Simulation summary

Task: estimate the DFT-r2SCAN result for Ta3Nb3As3Sb2P (space group C2, monoclinic) (P = 2 GPa).
Answer: longest Nb–X distance (X = first-shell neighbor) 2.733 Å and relative volume change -1.180 %

Task: estimate the DFT (LDA) result for 4H-SnS2 (space group P63mc, hexagonal) ((0001) biaxial strain, ε_∥ = +4.5%, ε_⊥ = 0).
Answer: calculated band gap 0.42 eV
Experiment gives unstrained SnS2 (4-layer polytype, P63mc) a band gap of 2.22 eV (optical absorption).

Q: What does DFT-r2SCAN give for ScBiO4 (space group Cmmm, orthorhombic)?
A: The CBM effective mass is 0.25 m_0.

Task: estimate the PET-OMat-S (machine-learned potential) result for ordered Ta0.4Nb0.6N (space group P-6m2, hexagonal) (remark: without LO-TO splitting).
Answer: highest Γ-point phonon frequency 646 1/cm

Task: estimate the r2SCAN+D3(BJ) result for ordered SnS1.5Te0.5 (space group P-3m1, trigonal) (remark: without LO-TO splitting).
Answer: highest Γ-point phonon frequency 313 1/cm

Task: estimate the WC result for Co (space group Pm-3n).
Answer: magnetization M 1.67 μB per atom
In the lab, Co (phase not stated) shows a saturation moment per atom of 1.72 μB (saturation moment).

Q: What does DFT-r2SCAN give for YBS3 (space group C2/m) (+1.5% biaxial strain in the (001) plane)?
A: The lowest zone-centre optic mode frequency (negative when imaginary) is 103.0 1/cm.

Task: estimate the DFT-PBEsol result for Zr3Rh2PdAl3 (space group P-62m, hexagonal).
Answer: lowest zone-centre optic mode frequency (negative when imaginary) 113.5 1/cm

Task: estimate the MS2 result for WNi3 (space group Pm-3n, cubic) (remark: doubtful: it includes the strain energy of another functional's geometry).
Answer: E_form -0.02 eV per atom

Q: What does DFT-r2SCAN give for Ta2CN (space group P3m1)?
A: The electronic DOS in a window of about ±0.2 eV centered on the Fermi energy is 0.535 states/eV per atom and the ⟨v_F⟩ is 3.646 10⁵ m/s.

Q: What does SevenNet-l3i5 (machine-learned potential) give for Rb2Pd3Se4 (space group Fmmm, orthorhombic) (in the unit cell of Cs2Pd3Se4)?
A: The lowest zone-centre optic mode frequency (negative when imaginary) is 33.99 1/cm.

Task: estimate the DFT-r2SCAN result for ordered Cs1.5Rb0.5PdTe0.5Se1.5 (space group P1, triclinic) (remark: doubtful: the k-mesh, or the interpolation on it, may be too coarse).
Answer: static dielectric constant 9.6

Q: What does r2SCAN+D3(BJ) give for CaMgAsI (space group R-3m, rhombohedral)?
A: The CBM effective mass is 0.44 m_0.

Q: What does DFT (LDA) give for NbWSSe3 (space group P3m1, trigonal) ((0001) biaxial strain, ε_∥ = +1.6%, ε_⊥ = 0)?
A: The electronic DOS in a window of about ±0.2 eV centered on the Fermi energy is 0.529 states/eV per atom.

Q: What does DFT-HSE06 give for Mg2In (space group P-62m, hexagonal) (remark: doubtful)?
A: The electronic DOS in a window of about ±0.2 eV centered on the Fermi energy is 0.290 states/eV per atom.

Q: What does CHGNet 0.3.0 (machine-learned potential) give for Si3C (space group Imm2) (-1.5% biaxial strain in the (001) plane)?
A: The energy relative to the unstrained structure is 3.023 meV atom⁻¹ and the mean in-plane stress σ_∥ (positive = tensile) is -1.765 GPa.

Q: What does DFT (LDA) give for Na2TaBiO6 (space group R3, rhombohedral) ((10-10) biaxial strain, ε_∥ = +1.6%, ε_⊥ = 0)?
A: The calculated band gap is 1.10 eV.

Task: estimate the MACE-MPA-0 (machine-learned potential) result for Ag2HgGeTe4 (space group I-4, tetragonal).
Answer: lowest zone-centre optic mode frequency (negative when imaginary) 27.44 1/cm

Q: What does DFT-HSE06 give for YMn2Ge2 (space group I4/mmm, tetragonal)?
A: The magnetization M is 1.59 μB per atom.

Q: What does AM05 give for CsLi2P (space group R-3m, rhombohedral)?
A: The E_form is -0.49 eV per atom.

Task: estimate the DFT-r2SCAN result for LaZnSi (space group P-6m2) (+2% biaxial strain in the (0001) plane) (remark: without LO-TO splitting).
Answer: highest Γ-point phonon frequency 291 1/cm

Task: estimate the DFT-PBEsol result for NbVMo2 (space group Imm2, orthorhombic).
Answer: electronic DOS in a window of about ±0.2 eV centered on the Fermi energy 0.657 states/eV per atom, ⟨v_F⟩ 5.626 10⁵ m/s, G_H 84.86 GPa, modulus of elasticity (Hill average) 227.0 GPa, direction-averaged Drude plasma frequency 6.859 eV and orientationally averaged ρλ figure of merit 7.293 10⁻¹⁶ Ω m²

Task: estimate the DFT-PBEsol result for Ca2PtAu (space group Fm-3m).
Answer: mean atomic volume 21.5 A^3/atom

Task: estimate the BEEF-vdW result for SrO2 (space group Cmcm).
Answer: calculated band gap 2.46 eV